β-MoB in Cmcm, +0.8% uniaxial strain along [010] by r2SCAN+D3(BJ)-ATM => average volume per atom 10.3 Å³/atom [observed: unstrained MoB (I41/amd): volume 10.23 Å³/atom (diffraction)]
Sn2Si5C4Ge3 in R3m by r2SCAN+rVV10 => average volume per atom 16.5 Å³/atom
tetragonal Bi$_2$MnSr in #119 by PBEsol+DMFT => maximum dynamically screened moment of a d shell in the paramagnetic state 4.655 μB, largest instantaneous d-shell magnetic moment 4.696 μB
C10H8N2O2S in P-1 by DD-RSH-CAM => computed E$_{gap}$ 4.63 eV
MgHg6Te7 in R3m by BEEF-vdW (remark: doubtful: it includes the strain energy of another functional's geometry) => formation enthalpy -0.14 eV/atom
monoclinic Ir$_3$Nb$_4$Pt in #10 by DFT-LDA => computed E$_{gap}$ 0.00 eV
orthorhombic AlBa$_3$O$_6$Sc in #65 by HSE12s => computed E$_{gap}$ 2.98 eV
monoclinic C$_6$H$_2$F$_4$ in #14 by HSE06+D3(BJ) => computed minimum direct band gap 5.364 eV
monoclinic Al$_7$NiRh$_2$Ru$_4$ in #12 by GGA-PBEsol => formation enthalpy -0.82 eV/atom
tetragonal Au$_3$SbSr$_4$ in #139 by HSE12s+SOC => computed E$_{gap}$ 0.00 eV
monoclinic BeCd$_2$SeTe$_2$ in #8 by GGA-PBEsol (remark: without LO-TO splitting) => ω$_{max}$(Γ) 472 cm-1
rhombohedral F$_6$GaSb in #148 by r2SCAN meta-GGA (remark: doubtful) => electron effective mass m* 0.70 m_0
triclinic Au$_2$PbSn$_3$Sr$_3$ in #2, P1 chemical order, 0% hetero-pairs by optB88-vdW => electronic density of states near the Fermi level (within about 0.4 eV) 0.402 states/eV per atom
L12-ordered Fe$_3$Pt, parallel spins by r2SCAN meta-GGA => average volume per atom 13.1 Å³/atom [observed: Fe3Pt (Pm-3m): volume 14.49 Å³/atom (diffraction)]
tetragonal PtSrTl$_6$ in #123 by MACE-MPA-0 (machine-learned potential) (remark: doubtful: it relaxed to a cell whose proportions differ from the given one's by over 8%) => incompressibility 25 GPa
orthorhombic CoNiSc$_2$Zn$_2$ in #51 by GGA-PBEsol => optical reflectance for 589 nm light 58.98 %, index of refraction at 589 nm 2.886, extinction coefficient at 589 nm 3.611, index of refraction at 193 nm 1.391, extinction coefficient at 193 nm 1.738
α′-Ag$_3$In, [111] axis strained uniaxially by +3.6% by HSE06 hybrid DFT => electronic density of states near the Fermi level (within about 0.2 eV) 0.251 states/eV per atom, average electron speed at the Fermi level 14.33 10⁵ m/s
trigonal Br$_6$CrCs$_2$Li in #164, parallel spins by LDA+U => net magnetic moment μ 0.30 μB/atom
orthorhombic CdCu$_2$GeS$_2$Te$_2$ in #42, [001] axis strained uniaxially by +0.75% by GGA-PBEsol => energy relative to the unstrained structure 0.150 meV/atom, stress along the uniaxial loading direction (positive for tension) 0.306 GPa
Ag2SbGaTe4 in C2 by r2SCAN meta-GGA (remark: doubtful) => m$_h$* (harmonic average over directions) 0.489 m_0
cubic Ca$_2$FeHfO$_6$ in #225 by GGA-PBEsol => ρ 5.946 g/cm³, mean NN distance 2.036 Å, cell length a 7.711 Å, ⟨d⟩ from the Ca site to its 12 NNs 2.728 Å
tetragonal ordered Ba$_{0.5}$Sr$_{0.5}$LiSF in #99 by vdW-DF2 => electron effective mass m* 0.52 m_0
orthorhombic O$_2$Se in #26, +0.75% (100) biaxial strain by PBE0 => computed minimum direct band gap 6.256 eV, median of the energy distribution of optical transitions 9.585 eV
monoclinic ordered Ge$_{1.5}$SnSi$_{0.5}$N$_4$ in #6 by GGA-PBEsol (remark: doubtful) => m$_h$* (harmonic average over directions) 4.298 m_0
HfZrN2O in I4mm by HSE06 hybrid DFT => elastic stiffness c33 292.7 GPa, elastic stiffness c44 21.45 GPa, Hill-averaged Poisson ratio 0.374, longitudinal sound velocity v$_l$ (polycrystalline) 6.183 km s⁻¹, S-wave velocity of the polycrystalline material 2.771 km s⁻¹, θ$_D$^el 359.5 K
trigonal IrLaO$_6$Sb in #163 by MS-B86bl => net magnetic moment μ 0.11 μB/atom
tetragonal Cu$_3$Ti$_2$ in #129, +2.4% (001) biaxial strain by r2SCAN+D3(BJ) => average volume per atom 13.6 Å³/atom [observed: unstrained Cu3Ti2 (P4/nmm): volume 13.67 Å³/atom (diffraction)]
MnGeSe4 in C2/m by rVV10 => average volume per atom 22.0 Å³/atom
1T-PdSe$_2$, [1$\bar{1}$00] axis strained uniaxially by -1% by PET-OMat-S (machine-learned potential) => energy relative to the unstrained structure 0.468 meV/atom, stress along the uniaxial loading direction (positive for tension) -0.791 GPa
hexagonal BaS in #194 by HSE06 hybrid DFT => ρ 4.352 g/cm³, mean NN distance 3.189 Å, cell length a 4.395 Å, lattice parameter c 7.728 Å, ⟨d⟩ from the S site to its 6 NNs 3.189 Å [observed: BaS (phase not stated): density 4.25 g/cm³ (cubic)]
monoclinic Ag$_2$LiS$_3$SeV in #8 by HSE06 hybrid DFT => average volume per atom 27.7 Å³/atom
trigonal F$_6$GaHgSn in #143 by vdW-DF3-opt1 => electronic density of states near the Fermi level (within about 0.2 eV) 0.355 states/eV per atom